{"compound": "IF3", "space_group": "#36", "system": "at 4 GPa", "method": "LDA", "remark": "doubtful: it relaxed to a cell whose proportions differ from the given one's by over 8%; without LO-TO splitting", "ω_max(Γ) [cm⁻¹]": 558}
{"compound": "AgAuGa2Se4", "space_group": "#82", "method": "PBEsol", "remark": "without LO-TO splitting", "ω_max(Γ) [cm⁻¹]": 235}
{"compound": "In3P2Sb", "space_group": "#115", "experiment": "In3P2Sb (alloy, F-43m): highest zone-centre phonon 295 cm⁻¹ (film, room-temperature Raman scattering)", "method": "r2SCAN", "remark": "without LO-TO splitting", "ω_max(Γ) [cm⁻¹]": 312}
{"compound": "ordered In2S0.5Se0.5", "space_group": "#12", "system": "-1% isotropic strain within the (001) plane", "method": "r2SCAN", "remark": "without LO-TO splitting", "ω_max(Γ) [cm⁻¹]": 170}
{"compound": "ordered ZnS0.5Te0.5", "space_group": "#156", "method": "r2SCAN", "remark": "without LO-TO splitting", "ω_max(Γ) [cm⁻¹]": 328}
{"compound": "ordered Hg0.5Mg0.5Se0.75Te0.25", "space_group": "#115", "system": "-0.8% isotropic strain within the (100) plane", "method": "r2SCAN", "remark": "without LO-TO splitting", "ω_max(Γ) [cm⁻¹]": 293}
{"compound": "BeHg3Te4", "space_group": "#115", "method": "r2SCAN", "remark": "without LO-TO splitting", "ω_max(Γ) [cm⁻¹]": 412}
{"compound": "ordered AgTa0.5Nb2.5O8", "space_group": "#1", "method": "SevenNet-0 (machine-learned potential)", "remark": "without LO-TO splitting", "ω_max(Γ) [cm⁻¹]": 852}
{"compound": "ScGa", "space_group": "Cmcm", "method": "PBEsol", "remark": "without LO-TO splitting", "ω_max(Γ) [cm⁻¹]": 244}
{"compound": "Hf2IrCu", "space_group": "#225", "system": "keeping the Hf2FeCu lattice", "method": "PET-OMat-S (machine-learned potential)", "remark": "without LO-TO splitting", "ω_max(Γ) [cm⁻¹]": 160}
{"compound": "ZnAlSiN3", "space_group": "#4", "method": "r2SCAN", "remark": "without LO-TO splitting", "ω_max(Γ) [cm⁻¹]": 908}
{"compound": "Sc2Zn2Sn", "space_group": "#65", "method": "PET-OMat-S (machine-learned potential)", "remark": "without LO-TO splitting", "ω_max(Γ) [cm⁻¹]": 241}